Computed values

## orthorhombic V$_{3}$C$_{2}$N [Immm, no. 71], +0.5% biaxial strain in the (001) plane
PBEsol results
average volume per atom: 8.7 Å^3/atom

## rhombohedral ordered ZnSe$_{0.25}$Te$_{0.75}$ [R-3m, no. 166]
r2SCAN results
average volume per atom: 22.3 Å^3/atom

## SrIrCd2 [Cm]
BEEF-vdW results
average volume per atom: 26.7 Å^3/atom

## orthorhombic PdRb$_{2}$F$_{3}$Br [Amm2, no. 38]
r2SCAN0 results
average volume per atom: 22.4 Å^3/atom

## CsAuZnTe2 [Cmme]
HSE06 results
average volume per atom: 36.0 Å^3/atom

## chalcopyrite CuInSe2 [I-42d]
PBEsol results
average volume per atom: 24.1 Å^3/atom
experiment: volume 24.24 Å³/atom (diffraction)

## Al2ZrTi [P4mm]
HSE06 results
average volume per atom: 17.9 Å^3/atom

## SNF [P-421c], at 4 GPa
vdW-DF results
average volume per atom: 13.3 Å^3/atom